| Formula | Symmetry | Case | Theory | Remark | Result | experiment |
|---|---|---|---|---|---|---|
| α-cristobalite SiO2(101) surface with 4.9 single silanol groups per nm² | - | N atom (in a molecule with no bond to the surface; bonded to 3 C; accepting an H bond from O) of intact adsorbed NMe3, coverage = 0.61/nm2 | HSE06 ΔSCF on r2SCAN+rVV10 geometries | not checked against measurements | core-level N 1s binding-energy shift (relative to N bonded to 3 C in gaseous NMe3) 0.86 eV | - |
| a free-standing (111) film of 4 cation layers cut from polar orthorhombic (Pca21) HfO2 | - | polar axis c, 1×2 cell, with 1 × (O²⁻ added on the positive face and O²⁻ taken off on the negative face) per 90 Å² cell | r2SCAN+rVV10 | not checked against measurements | change from the bulk in the spacing between cation layers 1 and 2 (counted from the polarization's positive face) -0.6 %; change from the bulk in the spacing between cation layers 2 and 3 (counted from the polarization's positive face) -0.1 %; change from the bulk in the spacing between cation layers 3 and 4 (counted from the polarization's positive face) -0.1 % | - |
| a-Si2N2O (1.7 NH2 nm⁻², 3.4 OH nm⁻², 3.4 NH nm⁻²) | - | etch step (*NH)2(*O)Si(OH) + HF(g) + H2O(g) → (*NH)(*O)SiF(OH) + *NH2 + H2O(g) (HF breaking the Si-N back bond, with H2O as the proton's relay), Si center, neighbors before reaction O (1.62 Å), O (1.66 Å), N (1.70 Å) and N (1.73 Å), scission of the 1.73 Å bond, 1.18 nm² cell | RPBE//r2SCAN+rVV10 | not checked against measurements; one patch of a glass that a learned potential made; one site of one small amorphous model; the surface is metastable, as it has a lower form | co-adsorption energy of both molecules before reaction (negative if bound) -0.69 eV; reaction energy (from the separated reactants to the separated products, at the best site found) -0.60 eV | - |
| homogeneous gas-phase protolytic reaction between HfF4 and HI producing HfF3I and HF | - | - | CCSD(T)//ωB97X-D3(BJ) | the same calculation in ωB97M-V missed its lab check on activation energies; the saddle lies below the separated products; its basis overbinds saddles with such heavy atoms, so the barrier is probably too low | activation enthalpy at 298 K (from separated reactants, singlet path) 26.7 kJ/mol | - |
| CH3CH2CH2* on Al-terminated Al3Ti(110) | - | - | r2SCAN+rVV10//rev-vdW-DF2 | the same calculation in rev-vdW-DF2 missed its lab check | formation energy (against CH4(g) and H2(g)) 2.01 eV | - |
| non-crystalline InGaZnO4 formed by cooling at 270 kelvin per picosecond | - | Ga atom (bonded to 4 O; to 5 O without the defect; 2.38 Å from the defect) at an O vacancy holding two H (charge +2; as one H on metal and a hydroxyl; the missing O was bonded to 2 Ga and 1 Zn; nearest metals Ga at 1.8 Å, Zn at 1.9 Å, Ga at 2.4 Å, In at 2.8 Å and Zn at 3.6 Å) | HSE06 on r2SCAN geometries | such values missed their lab check; a learned potential made the glass; includes a lasting rearrangement of the glass; the sign means little, as η is near 1 | quadrupole coupling C_Q of ⁷¹Ga 28.1 MHz | - |
| zincblende GeSi | - | Pb_Si, modeled as ordered, uncharged defects at 1E20/cm³ | HSE06 (partly with r2SCAN force constants) + T-matrix and Boltzmann transport | the same calculation in r2SCAN missed its lab check; the real, disordered material conducts heat much less well | lattice thermal conductivity at 200 K 54.1 W/(m K); lattice thermal conductivity at 400 K 34.9 W/(m K); lattice thermal conductivity at 600 K 27.1 W/(m K) | - |
| L12 Ni3Sn | Pm-3m | - | DFT-r2SCAN | - | lattice constant a 3.688 Å | a = 3.735 Å (diffraction) |
| a-Ga2O3 | - | Ga atom (bonded to 6 O; to 5 O without the defect; 3.21 Å from the defect) at interstitial H (charge -1; as a hydroxyl; nearest metals Ga at 2.2 Å, Ga at 2.7 Å, Ga at 3.0 Å, Ga at 3.2 Å and Ga at 3.3 Å) | DFT-r2SCAN | such values missed their lab check; a learned potential made the glass; metals trap two of the electrons, and in HSE06 such forms are almost never as stable as charge +1; includes a lasting rearrangement of the glass | quadrupole coupling C_Q of ⁷¹Ga -9.5 MHz; field-gradient asymmetry η 0.55 | - |
| dissociation of adsorbed SiCl3 into adsorbed SiCl2 and Cl on Mo(321) | - | - | harmonic transition-state theory on rev-vdW-DF2 | this method missed its lab check on barriers; a reactant or product has no intact minimum; further bonds break past the saddle | log10 of the forward rate constant in s⁻¹ (200 °C) 12.0; log10 of the forward rate constant in s⁻¹ (300 °C) 12.2; log10 of the forward rate constant in s⁻¹ (400 °C) 12.2 | - |
| gas-phase dissociative electron attachment e⁻ + AlH(OMe)2 → Al(OMe)2⁻ + H | - | - | ωB97M-V//ωB97X-D3(BJ) | not checked against measurements | thermochemical threshold energy at 0 K 2.16 eV | - |
| Cr + Zr system (two neutral atoms in free space) | - | lowest unrestricted SCF solution located | scalar-relativistic r2SCAN | - | expectation value of S² (2 Å apart) 2.81 | - |
| gas-phase reaction BH2(iBu) → BH + isobutane | - | - | ωB97M-V//PBE0-D3(BJ) | not checked against measurements | reaction enthalpy at 298 K 355.3 kJ/mol; Gibbs energy of reaction at 298 K and 1 bar 319 kJ/mol; Gibbs energy of reaction at 500 K and 1 bar 293 kJ/mol; Gibbs energy of reaction at 700 K and 1 bar 269 kJ/mol | - |
| Ni at the Σ7 (321)[-111] symmetric tilt grain boundary in bcc W | - | most favorable segregation site, 1 solute per 0.94 nm² | DFT-r2SCAN | - | shortest Ni-W distance from the solute 2.49 Å; Bader charge of the Ni solute -0.54 e; Voronoi volume of the Ni solute 15.1 Å³ | - |
| In-Ga-O in the amorphous phase (In:Ga at. ratio 1:5) | - | Ga atom (bonded to 4 O; 3.68 Å from the defect) at interstitial H (charge -1; as a hydroxyl; nearest metals Ga at 2.4 Å, Ga at 2.7 Å, In at 2.7 Å, Ga at 2.9 Å and Ga at 3.6 Å) | LAK on r2SCAN geometries | such values missed their lab check; a learned potential made the glass; metals trap two of the electrons, and in HSE06 such forms are almost never as stable as charge +1; includes a lasting rearrangement of the glass | quadrupole coupling C_Q of ⁷¹Ga 15.6 MHz | - |
| surface reaction H2* + Cl* → HCl* + H* on the Ir(111) surface | - | - | harmonic transition-state theory on r2SCAN+rVV10//rev-vdW-DF2 | the same calculation in rev-vdW-DF2 missed its lab check on barriers; only an estimate, as no saddle converged | log10 of the forward rate constant in s⁻¹ (200 °C, per site at unit coverages) 6.8; log10 of the forward rate constant in s⁻¹ (300 °C, per site at unit coverages) 7.3; log10 of the forward rate constant in s⁻¹ (400 °C, per site at unit coverages) 7.7; log10 of the backward rate constant in s⁻¹ (300 °C, per site at unit coverages) 10.8 | - |
| gaseous ZrF2(NMe2)2 | - | name: bis(dimethylamido)difluorozirconium | B2GP-PLYP-D3(BJ)//ωB97X-D3(BJ) | not checked against measurements; the ion is at best metastable; a dipole-bound anion wouldn't show in this basis | adiabatic electron affinity -0.09 eV | - |
| clean copper (111) surface | - | tetrakis(dimethylamido)hafnium adsorbed on a full inhibitor layer of 2,2,6,6-tetramethyl-3,5-heptanedione (enol) (bound by Hthd → C11H19O2* + ½ H2; 1.3 per nm²), surface cell area 1.48 nm² | transition-state theory on optB88-vdW//r2SCAN+rVV10 | not checked against measurements; the inhibitors move aside, over an unknown barrier; with estimated vibrations | Arrhenius activation energy of molecular desorption (250 °C) 1.18 eV; log10 of the rate constant of molecular desorption in s⁻¹ (150 °C) 5.0; log10 of the rate constant of molecular desorption in s⁻¹ (250 °C) 7.7; log10 of the rate constant of molecular desorption in s⁻¹ (350 °C) 9.5 | - |
| electron-impact cracking of Al(O2CH)2 gas to Al(O2CH)⁺ + O2CH + 2e⁻ | - | - | r2SCAN-D4//ωB97X-D3(BJ) | not checked against measurements | thermochemical threshold energy at 0 K 11.96 eV | - |
| elementary step CH2CHCCH2O* + O* → CHCHCCH2O* + OH* on Ru(10-15) | - | - | RPBE//rev-vdW-DF2 | not checked against measurements | reaction energy (each species adsorbed separately) 0.05 eV | - |
| cobalt aluminide (CoAl) | Pm-3m | free-standing 1.26 nm diameter [111] nanowire, periodic Al27Co27 cell of 54 atoms, current parallel to the wire at 300 K, weighted by atomic-sphere projections | DFT-PBEsol | functionals differ widely on its moments; the k-mesh may miscount a channel | share of the ballistic conductance (on the undercoordinated atoms) 72.0 % | - |
| hydroxylated α-Al2O3(0001) termination with 15.3 μ-OH/nm² | - | C atom (in C10H14IrO4; bonded to O and 2 C; C-O 1.25 Å, C-C 1.42 to 1.51 Å; one of 2 alike) of the adsorbed product of the step O-H* + Ir(acac)3 → O-Ir(acac)2* + Hacac, coverage = 0.73/nm2 | HSE06 ΔSCF on r2SCAN+rVV10 geometries | its lab check passed, but had no case like this; the product may have lower forms | core-level C 1s binding energy (from the vacuum level of the adsorbate-free surface, calibrated to one measured line) 290.83 eV | - |
| clean (100) surface of TiN | - | S atom (bonded to H and C, and to Ti of the surface) of intact adsorbed BuSH, coverage = 0.86/nm2 | r2SCAN on r2SCAN+rVV10 geometries | - | Bader charge of S (ground state) -0.04 e; Bader charge of S (with the core hole, counting its charge) -0.20 e; adsorbate's gain of Bader electrons with the core hole (which overstates the charge transfer) 0.86 | - |
| amorphous In-Ga oxide (In:Ga = 1:1) | - | O atom (bonded to 1 In and 2 Ga; 3.66 Å from the defect) at interstitial H (charge -1; as a hydroxyl; nearest metals Ga at 2.4 Å, Ga at 2.5 Å, In at 2.7 Å, In at 2.7 Å and Ga at 2.7 Å) | LAK on r2SCAN geometries | such values missed their lab check; a learned potential made the glass; metals trap two of the electrons, and in HSE06 such forms are almost never as stable as charge +1; includes a lasting rearrangement of the glass | quadrupole coupling C_Q of ¹⁷O 3.83 MHz | - |
| the gas-phase ion-pair formation e⁻ + CF2ClBr → CFClBr⁺ + F⁻ + e⁻ | - | - | r2SCAN-D4//ωB97X-D3(BJ) | not checked against measurements | thermochemical threshold energy at 0 K 9.56 eV | - |
| rocksalt MgO with 6 Mg replaced by Be in a supercell of 16 formula units | - | 1 SQS cell, unstressed, sp. gr. P1, apc ≤ bpc ≤ cpc, monodomain, 0 K, const. strain | DFT (LDA) | not checked against measurements; the rock-salt cell is probably only metastable; the rock-salt cell is far from its ideal form; r2SCAN+rVV10 misses the rise in permittivity seen in real (Be,Mg)O films | permittivity between fields of ±1 MV/cm (along c) 10.2; polarization induced by 1 MV/cm (along c) 0.81 μC/cm²; energy density stored at 1 MV/cm (along c) 0.41 J/cm³ | - |
| 4H-SiC | P63mc | interstitial Si, net spin 1 μB at charge +3 and 0 μB at charge +2 | HISS | one charge is never the lowest (negative U); such barriers missed their lab check, and real ones can be far lower | classical capture barrier from the configuration-coordinate curves (hole capture at charge +2) 0.35 eV; Marcus capture barrier (hole capture at charge +2) 0.39 eV | - |
| an isolated pair of neutral S and Zr atoms | - | lowest electronic state found, spin-unrestricted | scalar-relativistic ωB97M-V | unlike r2SCAN's | net number of unpaired spins (1.8 Å apart) 0.00; net number of unpaired spins (2 Å apart) 0.00 | - |
| the reaction cyclo[C(CH2CH3)(SiH)CHCHCHCH]* → (EtCp)* + SiH* on Ni/Si-terminated NiSi(010) (axes b < a < c) | - | - | optB88-vdW//rev-vdW-DF2 | not checked against measurements | reaction energy (each species adsorbed separately) -0.37 eV | - |
| yttrium monosilicide (YSi) | Cmcm | C_Si | LAK + defect scattering theory | not checked against measurements; another form has nearly the same energy | residual resistivity in the dilute limit (averaged over directions) 26.9 μΩ cm per at.% | - |
| diamond cubic Si | Fd-3m | Se on Si's site, charge +2, no free-carrier scattering, 1e20 defects/cm³ | PBEsol (partly with r2SCAN force constants) + T-matrix and Boltzmann transport | the same calculation in r2SCAN missed its lab check on dopants that give free carriers; from a small supercell, whose images affect the defect strongly | lattice thermal conductivity at 300 K (with only the defect's mass change) 82.9 W/(m K); lattice thermal conductivity at 300 K (with only the defect's force-constant change) 109 W/(m K) | - |
| amorphous mixed oxide of indium, gallium and zinc in the atomic proportions 3:1:1 | - | O atom (bonded to 2 In, 1 Ga and 1 Zn; 2.48 Å from the defect) at interstitial H (charge -1; as H on metal; nearest metals In at 1.8 Å, Zn at 1.9 Å, Ga at 2.7 Å, In at 2.9 Å and In at 3.3 Å) | HSE06 on r2SCAN geometries | such values missed their lab check; a learned potential made the glass; usually not the lowest form at this charge | quadrupole coupling C_Q of ¹⁷O -3.60 MHz | - |